Computed values

Crystal; Symmetry; Case; Method; Remark; Result; measured
hexagonal TiWN₂; P6̄m2; at 7.5 GPa; PBE; -; "density of electronic states g(E) within roughly 0.2 eV on either side of the Fermi level 0.453 states/eV per atom; average v_F 2.563 10⁵ m/s"; -
trigonal ScGe₂SbTe₅; P3m1; -; LDA; -; hole effective mass (harmonic mean over directions) 0.107 m0; -
wurtzite CuCl; P6₃mc; -; PBE; -; frequency of the lowest Γ-point optical mode (negative values denote imaginary frequencies) 35.15 cm^-1; -
Au7Cu; C2/m; -; EAM (force field); without LO-TO splitting; highest-frequency Γ mode without LO–TO splitting 155 cm^-1; -
trigonal CsRbZrF₆; P3̄m1; P-3m1 order with 0% unlike pairs; PET-MAD-S 1.6 (machine-learned potential); -; energy per atom referenced to the P3m1 atomic arrangement -4.463 meV per atom; -
monoclinic TaPt₃S₆Se₂; P2/m; +2% biaxial strain in the (100) plane, other dimensions held; PBE+D3(BJ); doubtful: the average over energy may be far from the value at the Fermi level itself, and can even change the other way; density of electronic states g(E) within roughly 0.4 eV on either side of the Fermi level 0.337 states/eV per atom; -
tetragonal ordered PbZr₀.₅Ti₀.₅O₃; P4mm; -; LDA; doubtful: it includes the strain energy of another functional's geometry; E − E(I4mm) -4.39 meV per atom; -
tetragonal ordered LiMnP₀.₂₅As₀.₇₅; P4mm; -; PET-OMat-S (machine-learned potential); -; "Voigt–Reuss–Hill shear modulus 36.93 GPa; VRH Young's modulus 93.26 GPa; Poisson's ratio (Voigt–Reuss–Hill average) 0.263; longitudinal wave speed c_L in a polycrystal 4.900 km/s; shear sound speed (polycrystalline) 2.780 km/s; Θ_D (elastic) 376.8 K"; -
monoclinic KLaPdO₃; C2/m; -0.8% biaxial strain in the (010) plane; optB88-vdW; -; computed band gap E_g 0.40 eV; -
wurtzite GaSb; P6₃mc; -; LDA; -; V/N 27.7 Å^3/atom; -
Hf6CoBi2; P-62m; -; PBE; -; "length of lattice vector a 7.864 Å; lattice parameter c 3.630 Å; calculated density 13.22 g/cm³; ⟨d_NN⟩ 2.839 Å; shortest Hf–neighbor distance in the first coordination shell 2.589 Å; longest Hf–X distance (X = first-shell neighbor) 3.630 Å"; a = 7.778, c = 3.626 Å (polycrystal, powder XRD)
orthorhombic ordered PbSn₀.₅Ge₀.₅S₃; Amm2; -; r²SCAN; doubtful; hole effective mass (harmonic mean over directions) 0.891 m0; -
rhombohedral ordered In₀.₂₅Ga₀.₇₅P; R3m; +2.4% uniaxial strain along [1-100]; PBE; -; "hole effective mass (harmonic mean over directions) 0.187 m0; energy relative to the unstrained structure 4.222 meV per atom; uniaxial tensile stress (negative in compression) 2.656 GPa"; -
monoclinic ordered Ga₀.₂₅Al₀.₇₅N; Pm; -; PBEsol; -; V/N 10.7 Å^3/atom; -
monoclinic LiPbFe₂F₉; C2/c; -; PBE+U; -; V/N 13.8 Å^3/atom; -
trigonal MgGeN₂; P3m1; at 2 GPa; WC; -; computed band gap E_g 0.20 eV; MgGeN2 (Pna21): band gap 4.28 eV (film, optical transmittance)